Benchmark for CsH2PO3 (P21/c)

Volume
- experiment: 16.09 Å³/atom (150 K, diffraction)
- calculated, DFT-r2SCAN: 16.18 Å³/atom